According to r²SCAN, cubic BaMg3 [Fm-3m] has a colour CIELAB (L*) of 83, a colour CIELAB (a*) of 1, a colour CIELAB (b*) of -3 and a colour CIELAB (C*) of 3.

According to r²SCAN, ScTa2Ru3 [P4/mmm] has an elastic constant (C11) of 358 GPa, an elastic constant (C12) of 163 GPa, an elastic constant (C13) of 148 GPa, an elastic constant (C33) of 342 GPa, an elastic constant (C44) of 88.8 GPa and an elastic constant (C66) of 90.3 GPa.

According to r²SCAN, cubic Sm2MnGa6 [Fm-3m] has an interband ε2 (3 eV) of 20 and an interband ε2 (5 eV) of 9.9.

According to r2SCAN+rVV10, tetragonal CuIn5Te8 [P-42m] has a calculated band gap of 0.67 eV. In experiments on CuIn5Te8 (alloy, I-42m), the band gap is 0.94 eV (UV-vis absorption).

At the r²SCAN level, Y2Ir3AuGa4 [P-4m2] shows a states at the Fermi level of 0.48 per eV per atom.

At the r²SCAN level, tetragonal La2Pd3AlGe4 [P-4m2] shows a mean Bader charge (La) of 1.58 e, a mean Bader charge (Pd) of -0.84 e, a mean Bader charge (Al) of 1.48 e and a mean Bader charge (Ge) of -0.53 e.

According to r2SCAN+rVV10, monoclinic MoTe3 [P2_1/c] has an electrons per atom (filled shells, Mo 4d) of 5.4, a band centre from the valence band top (filled shells, Mo 4d) of -2.20 eV, an electrons per atom (filled shells, Te 5s) of 1.8, a band centre from the valence band top (filled shells, Te 5s) of -11.41 eV, an electrons per atom (filled shells, Te 5p) of 4.1 and a band centre from the valence band top (filled shells, Te 5p) of -3.13 eV.

At the r²SCAN level, LiBaPuO5 [C2/c] shows an electron effective mass of 5.20 m_e.